hexagonal TiNi₂ [P6₃/mmc, No. 194], Al at the Ni position (Al_Ni) (site 1 of 2), 1 out of 24
functional: DFT-HSE06
DOS near EF (about ±0.4 eV): 0.732 states/eV per atom

orthorhombic NiIn₂(010) surface [Fddd, No. 70], 4.7 Å thick film
functional: r2SCAN+rVV10
surface energy per unit area: 1.08 J m⁻²

CsRbY2Se4 [P-6m2]
functional: SevenNet-0 (machine-learned potential)
bulk elastic modulus: 33 GPa

rhombohedral ZrS₂ [R3̄m, No. 166], two-dimensional crystal, layer count 4
functional: rVV10
E_vac − E_VBM: 6.52 eV
measured: ZrS2 (P-3m1): ionisation energy = 6.9 eV (single crystal, (001) face, photoemission threshold)

Mn2Fe5Co [P3m1], Zn substituting for Mn (next to 6 Fe and 6 Mn), 12.5% Zn
functional: DFT-PBEsol
remark: doubtful
DOS near EF (about ±0.4 eV): 1.212 states/eV per atom
spin polarization around the Fermi energy: 8.07 %
total spin moment per cell: 5.503 μB
max. atomic spin moment ms: 1.419 μB

Ga2Al3As4Sb [Imm2], neutral Al vacancy (site 1 of 3), 30-atom cell, from the pure elements
functional: DFT-HSE06
remark: doubtful: it includes the strain energy of another functional's geometry
E_form: 4.81 eV

Ga4AlAsSb4 [R3m], In substituting for Al, 1 in 4
functional: DFT-PBEsol
substitution energy E_sub: 0.25 eV

monoclinic HfSn₃O₈ [P2, No. 3]
functional: TPSS
hole conductivity effective mass (directional harmonic mean): 2.364 m₀

orthorhombic La₂In(010) surface [Pnma, No. 62], 5.5 Å thick film
functional: DFT-r2SCAN
work function: 2.85 eV

Ni4Ag5 [I4/mmm]
functional: DFT-PBEsol
formation energy: 0.21 eV/atom

orthorhombic Ca₂Pd₂Cu(100) surface [Immm, No. 71], 8.5 Å thick film
functional: mBEEF
remark: doubtful: it includes the strain energy of another functional's geometry
surface energy per unit area: 0.94 J m⁻²

NpB12 [Fm-3m], (001) surface, 7.4 Å film
functional: DFT-PBEsol
DOS near EF (about ±0.2 eV): 0.608 states/eV per atom
spin polarization around the Fermi energy: 31.10 %